With DFT (PBEsol), we obtain for CdNi$_2$Zr (#123) an atomic volume of 15.3 Å³ per atom.
With PET-OMat-S (machine-learned potential), we obtain for GaSb (R-3m) an average lattice thermal conductivity at room temperature of 13.50 W m-1 K-1, a κ$_L$ (⊥ c, 300 K) of 13.88 W m-1 K-1, a κ$_L$,c(300 K) of 12.75 W m-1 K-1 and an isotropic average of the lattice thermal conductivity tensor at room temperature in the absence of isotopic disorder of 13.65 W m-1 K-1. As measured, GaSb (F-43m) has a thermal conductivity of 32 W/(m K). As measured, GaSb (cubic, F-43m) has a thermal conductivity of 0.33 W/(cm K) (300 K). As measured, GaSb (zincblende, F-43m) has a thermal conductivity of 0.32 W/(cm K), or 32 W/(m K) (single crystal, 300 K).
With hybrid DFT (HSE06), we obtain for Na$_2$S$_4$SnTh (#10) a Na-site bond length averaged over the 6 nearest neighbours of 2.984 angstrom.
With MACE-MPA-0 (machine-learned potential), we obtain for Sn$_2$SrTe$_3$ (#164) (remark: without LO-TO splitting) a highest-frequency Γ mode without LO–TO splitting of 143 1/cm.
Calculations on B$_2$Se$_4$Sr (#66) (lattice fixed to that of SrB$_2$S$_4$) with DFT-LDA yield a computed E$_g$^dir of 1.355 eV.
With vdW-DF2, we obtain for B$_2$NP (#115) a polycrystalline transverse sound velocity of 7.850 km/s and a Θ$_D$ (elastic) of 1234 K.
Calculations on V2MoRu (P4/mmm) with DFT (PBEsol) yield a Θ$_D$ (elastic) of 506.9 K.
Calculations on ordered In$_{0.5}$Ga$_{0.5}$P$_{0.75}$As$_{0.25}$ (#35) with hybrid DFT (HSE06) yield a computed band gap E$_g$ of 1.49 eV.
With hybrid DFT (HSE06), we obtain for GaPtRh$_2$ (#123) an atomic volume of 14.0 Å³ per atom.
Calculations on copper(I) iodide (CuI) (#12) with DFT-LDA yield a computed E$_g$^dir of 1.723 eV. Experimentally, CuI (F-43m) has a band gap of 2.95 eV.
Calculations on CoGe$_4$Mn$_2$NiY$_2$ (#21) with DFT (PBEsol) yield an atomic volume of 15.9 Å³ per atom.
With HLE16, we obtain for B3 beryllium sulfide an orientationally averaged electronic relative permittivity ε$_r$,∞ of 4.493, a static refractive index n(0) averaged over directions of 2.120 and a Δn (n$_e$ − n$_o$) of 0.000.
Calculations on Hf$_2$Pd$_3$Zn$_6$Zr (#44) with PET-MAD-S 1.6 (machine-learned potential) yield a formation energy per atom of -0.45 eV per atom.
Calculations on B$_2$GeO$_6$Zn (#148) with DFT (PBEsol) yield a shear modulus (VRH average) of 84.40 GPa, a polycrystalline Young's modulus (Hill) of 218.4 GPa, an elastic stiffness c11 of 393.6 GPa, an elastic stiffness c12 of 140.0 GPa and an elastic stiffness c13 of 92.15 GPa.
With DFT-LDA, we obtain for L12 Ni$_3$Ti an atomic volume of 10.9 Å³ per atom. Experiment gives Ni3Ti (P63/mmc) a volume of 11.67 Å³/atom (diffraction).
With DFT (r2SCAN), we obtain for AuInTe2 (I-42m) a unit-cell parameter a of 6.298 angstrom, a cell length c of 14.07 angstrom, a mass density of 6.750 g/cm3, an average nearest-neighbor distance of 2.654 angstrom and an average distance between Au and its 3 nearest neighbours of 2.685 angstrom.
Calculations on B$_2$MgRh$_2$ (#139) (lattice fixed to that of MgCo$_2$B$_2$) with DFT (r2SCAN) yield an electrical resistivity at 300 K of 7.8 micro-ohm cm.
With MACE-MPA-0 (machine-learned potential), we obtain for AgO$_2$Pd (#47) (remark: without LO-TO splitting) a highest-frequency Γ mode without LO–TO splitting of 471 1/cm.
With DFT (PBEsol), we obtain for InN$_3$Sc$_2$ (#47) a unit-cell parameter a of 3.209 angstrom, a b-axis length of 4.555 angstrom, a cell length c of 9.589 angstrom, a mass density of 5.846 g/cm3 and an average nearest-neighbor distance of 2.251 angstrom.
Calculations on Ba$_2$BrP (#166) with PET-OMat-S (machine-learned potential) yield a compression modulus of 25 GPa.
With DFT (PBEsol), we obtain for B$_2$La$_2$O$_4$SSe (#8) a lowest zone-centre optic mode frequency (negative when imaginary) of 51.17 1/cm, an orientationally averaged electronic relative permittivity ε$_r$,∞ of 4.001 and a static refractive index n(0) averaged over directions of 2.000.
With DFT (PBEsol), we obtain for BaGaPdSr (#160) a density of states within about 0.2 eV of the Fermi energy of 0.986 states/eV per atom, a mean magnitude of the group velocity on the Fermi surface of 3.165 10⁵ m/s, a shear modulus (VRH average) of 4.09 GPa, a polycrystalline Young's modulus (Hill) of 11.48 GPa, an elastic stiffness c11 of 38.57 GPa and an elastic stiffness c12 of 31.76 GPa.
Calculations on Hf2ZrS2Se4 (C2/m) (-2% biaxial strain in the (001) plane) with DD-RSH-CAM yield a computed E$_g$^dir of 1.370 eV.
With DD-RSH-CAM, we obtain for BaMg$_3$Se$_4$ (#194) a computed E$_g$^dir of 2.826 eV.
With hybrid DFT (HSE06), we obtain for Ge$_2$Y (#191) (remark: without LO-TO splitting) a highest-frequency Γ mode without LO–TO splitting of 200 1/cm.
Calculations on CsCl-type rhodium aluminide with rev-vdW-DF2 (remark: without LO-TO splitting) yield a highest-frequency Γ mode without LO–TO splitting of 273 1/cm.
With DFT (PBEsol), we obtain for In$_7$NP$_6$ (#160) a lowest zone-centre optic mode frequency (negative when imaginary) of 29.19 1/cm.
Calculations on BiK$_3$Nb$_2$O$_9$ (#164) with MACE-MPA-0 (machine-learned potential) yield a shear modulus (VRH average) of 88.17 GPa, a polycrystalline Young's modulus (Hill) of 216.2 GPa, an elastic stiffness c11 of 246.2 GPa, an elastic stiffness c12 of 68.72 GPa, an elastic stiffness c13 of 83.58 GPa and an elastic stiffness c33 of 220.9 GPa.
With rev-vdW-DF2, we obtain for silicon tetrachloride (SiCl$_4$) (#217) (remark: without LO-TO splitting) a highest-frequency Γ mode without LO–TO splitting of 569 1/cm.
With GFN1-xTB (tight binding), we obtain for As$_2$In$_5$NP$_2$ (#160) (-2.4% biaxial strain parallel to (0001), zero out-of-plane strain) an E(ε) − E(0) of 12.74 meV atom⁻¹ and an average in-plane normal stress (+ tensile, − compressive) of -3.545 GPa.
Calculations on Ge$_2$HfNi (#129) with PET-OMat-S (machine-learned potential) yield a shear modulus (VRH average) of 65.99 GPa, a polycrystalline Young's modulus (Hill) of 168.7 GPa, an elastic stiffness c11 of 193.0 GPa, an elastic stiffness c12 of 78.99 GPa, an elastic stiffness c13 of 102.0 GPa and an elastic stiffness c33 of 188.2 GPa.
Calculations on Au$_2$BiIn (#6) with MS1 yield a density of states within about 0.2 eV of the Fermi energy of 0.379 states/eV per atom and a mean magnitude of the group velocity on the Fermi surface of 9.770 10⁵ m/s.